DFT results

[GGA-PBEsol] InGaAlP3 (space group P3m1, no. 156), +1.5% (0001) biaxial strain: min. optical phonon freq. at Γ (imag. as negative) = 57.67 cm^-1, κ_l,avg (300 K) = 30.28 W/(m K), κ_ph(300 K) perpendicular to the c axis = 34.52 W/(m K), c-axis component of the lattice thermal conductivity tensor at room temperature = 21.81 W/(m K), direction-averaged lattice contribution to the thermal conductivity at room temperature with every element isotopically pure = 30.73 W/(m K)
[EAM (force field)] Co2Fe (space group C2/c, no. 15), +1.2% [010] uniaxial strain: mean atomic volume = 11 Å³ per atom
[HSE] NbO (space group Pm-3m, no. 221), +3% (110) biaxial strain: mean atomic volume = 13 Å³ per atom; vs experiment: unstrained NbO (Pm-3m): volume = 12.44 Å³/atom (diffraction)
[MACE-MPA-0 (machine-learned potential)] Sr4SnTe5 (space group I4/mmm, no. 139), -1.5% [001] uniaxial strain: mean atomic volume = 37 Å³ per atom
[r²SCAN+rVV10] orthorhombic SnS (space group Pnma, no. 62), external pressure of 1 GPa: mean atomic volume = 24 Å³ per atom; vs experiment: SnS (Pnma) at ambient pressure: volume = 24.19 Å³/atom (diffraction)
[r²SCAN] YAlGe (space group Cmcm): mass density = 4.627 g cm⁻³, avg. NN distance r_NN = 2.607 angstrom, length of lattice vector a = 4.191 angstrom, b lattice parameter = 11.23 angstrom, c-axis lattice parameter = 5.751 angstrom, mean bond length between the Ge site and its 2 nearest neighbours = 2.469 angstrom; vs experiment: a = 4.05, b = 10.44, c = 5.765 Å (diffraction, on the paper's own axes)
[r²SCAN+rVV10] ordered HgSe0.5Te0.5 (space group R3m, no. 160), same cell size and shape as Cd2SeTe: calculated E_gap = 0.0 eV
[GGA-PBEsol] NaCd2GaSe4 (space group Pmn21): m_e* = 0.12 m₀